Crystal	Space group	Case	Method	Remark	Volume per atom [Å³/atom]	observed
Sc<sub>2</sub>TaCo	Imm2	-	HSEsol	-	17.6	-
carborundum	P-4m2	(001) plane strained biaxially by -1%	r²SCAN	-	10.4	unstrained SiC (R3m): volume = 10.33 Å³/atom (diffraction)
yttrium diselenide	P4/nmm	-	AM05	-	22.5	-
U<sub>2</sub>NiAgSn<sub>2</sub>	P-6m2	-	PET-OMat-S (machine-learned potential)	-	20.8	-
Mn<sub>2</sub>Fe<sub>3</sub>Tl<sub>4</sub>	P-3m1	under 12 GPa	rVV10	-	16.1	-
PbHg<sub>5</sub>S<sub>4</sub>Se<sub>2</sub>	P3m1	-	r²SCAN	-	28.7	-
Ag<sub>2</sub>Sb<sub>2</sub>MnS<sub>6</sub>	C2/m	-	GGA-PBEsol	-	20.1	-
V<sub>5</sub>S<sub>4</sub>	I4/m	uniaxial strain ε = +0.5% along [001]	r²SCAN	-	14.1	unstrained V5S4 (I4/m): volume = 14.47 Å³/atom (diffraction)
ordered Sr<sub>0.5</sub>Ca<sub>0.5</sub>Mg<sub>2</sub>O<sub>3</sub>	C2/m	(001) plane strained biaxially by +1%	r²SCAN	-	12.0	-
As2Se3	C2/m	+1% uniaxial strain along [010]	PET-OMAD-S+D3(BJ) (machine-learned potential)	-	21.3	unstrained As2Se3 (C2/m): volume = 23.13 Å³/atom (diffraction)
TaW<sub>2</sub>Pb	Ama2	-	r²SCAN	-	17.8	-
ordered Si<sub>0.5</sub>Sn<sub>0.5</sub>	P3m1	-	HSE06	-	27.1	-
C<sub>10</sub>H<sub>14</sub>O<sub>4</sub>Pt	P-1	-	r2SCAN+rVV10	-	9.0	volume = 9.54 Å³/atom (200 K, diffraction)
BaMg<sub>2</sub>LaFe	P4/mmm	(001) plane strained biaxially by -2%	GGA-PBEsol	-	26.4	-
Co<sub>2</sub>Pt<sub>2</sub>PdNi	P4mm	-	PET-OMat-S (machine-learned potential)	-	13.3	-
paramelaconite (Cu<sub>4</sub>O<sub>3</sub>)	-	-	GGA-PBEsol	doubtful	11.8	volume = 12.09 Å³/atom (diffraction)
ordered Cs<sub>0.5</sub>K<sub>0.25</sub>Rb<sub>0.25</sub>Mg<sub>0.5</sub>Cd<sub>0.5</sub>Sb	Fmm2	-	GGA-PBEsol	-	34.0	-
Mg3Cu3P4	P-43m	-	r²SCAN	-	17.7	-
C<sub>3</sub>Se<sub>8</sub>	P-1	-	HSE06+D3	-	25.3	-
K<sub>2</sub>TaBr<sub>6</sub>	Fm-3m	-	GGA-PBEsol	-	30.6	-
Sc<sub>5</sub>Sb	Cmmm	-	GGA-PBEsol	-	22.4	-
Na<sub>5</sub>CuN<sub>2</sub>	I4/mmm	under 6 GPa	r²SCAN	-	19.8	-
ordered SnS<sub>0.2</sub>Te<sub>0.8</sub>	R-3m	under 8 GPa	PET-OMat-S (machine-learned potential)	-	27.0	-
HfTi<sub>2</sub>N<sub>3</sub>	P2<sub>1</sub>/m	-	LDA	-	9.9	-